YbFeO3 orthoferrite: theory against experiment

Density: experiment: 8.353 g/cm³ (single crystal, X-ray density, X-ray diffraction); 8.35 g/cm³ (orthorhombic) | calculated: DFT-PBEsol 8.977 g/cm³
Net moment: experiment: 0.009 μB (saturation moment per atom, orthoferrite, in a saturating field, weak ferromagnetic moment of canted antiferromagnet) | calculated: DFT-HSE06 1.2 μB/atom
Volume: experiment: 11.01 Å³/atom (diffraction) | calculated: DFT-PBEsol 10.24 Å³/atom; MACE-MPA-0 (machine-learned potential) 10.94 Å³/atom
Band gap: experiment: 2.1 eV (optical gap, orthorhombic) | calculated: DFT-PBEsol 0.00 eV